Calculated properties

According to GGA-PBE, a (112̄0) slab of AlC₂V (R3m, rhombohedral) (film thickness 6.5 Å) (remark: doubtful: it includes the strain energy of another functional's geometry) has a specific surface energy of 1.99 J/m². At the GGA-PBEsol level, a (1 1 0) slab of B2 AlRu (Pm3̄m, cubic) (film thickness 4.2 Å) shows a workfunction of 4.79 eV. According to HSE03, AlInN₄Sc₂ (Pmm2, orthorhombic) has a theoretical band gap of 2.13 eV. According to GGA-PBEsol, a neutral Cu-site vacancy (V_Cu) in ordered CuI₀.₂₅Br₀.₇₅ (P4̄3m, cubic) (32 atoms per supercell) has an average outward displacement of the defect's nearest neighbors of -0.058 Å and a largest displacement of a host atom of 0.187 Å. At the PBE+D3 level, a neutral Sn-site vacancy (V_Sn) (site 4 of 4) in CSn (P6₃mc, hexagonal) (48 atoms per supercell) (remark: doubtful: the moment doesn't fit the electron count, so bands are partly filled on this k-mesh) shows a total magnetic moment per cell of 2.773 μB and a maximum local spin moment of 0.235 μB. According to GGA-PBEsol, MnIn2O4 (Fd-3m) has a lattice parameter a of 9.013 Å. When it is measured, a = 9.007 Å (powder). According to r²SCAN, a (101̄0) slab of anti-NiAs-type NNb (film thickness 10.2 Å) has a specific surface energy of 2.45 J/m². At the PET-MAD-S 1.6 (machine-learned potential) level, GeMoSi (I4mm, tetragonal) shows a bulk elastic modulus of 176 GPa. At the GGA-PBEsol level, a neutral B interstitial (Bᵢ) in Ge₂W (I4/mmm, tetragonal) (27 atoms per supercell) shows a largest displacement of a host atom of 0.250 Å. At the GGA-PBE level, Fe4Co (I4/m) shows a DOS within ~0.2 eV of EF of 0.592 states/eV per atom, a spin polarization near the Fermi level of 7.91 % and a maximum local spin moment of 2.546 μB. At the SevenNet-0 (machine-learned potential) level, Al₄O₁₀TiZr (Amm2, orthorhombic) shows a cell volume per atom of 11.0 Å³ per atom. At the GGA-PBEsol level, a (1 1 1) slab of Th₃Y (Pm3̄m, cubic) (film thickness 5.7 Å) shows a specific surface energy of 1.10 J/m². According to GGA-PBEsol, a (1 1 0) slab of FeMnNi₂ (Pmmm, orthorhombic) (film thickness 8.1 Å) (remark: not the ground state) has a DOS within ~0.2 eV of EF of 1.186 states/eV per atom, a spin polarization near the Fermi level of -17.78 % and a maximum local spin moment of 3.448 μB. At the TPSS level, Br substituting for Se in NbWS2Se2 (P-6m2) (25% Br) shows a DOS within ~0.4 eV of EF of 0.232 states/eV per atom. According to GGA-PBEsol, the (100) surface of ZrCuSiAs (P4/nmm) (3.6 Å film) has a specific surface energy of 1.66 J/m². At the r²SCAN level, a (112̄0) slab of ordered Ga₀.₅Al₁.₅O₃ (R3̄, rhombohedral) (film thickness 9.8 Å) shows a specific surface energy of 1.70 J/m².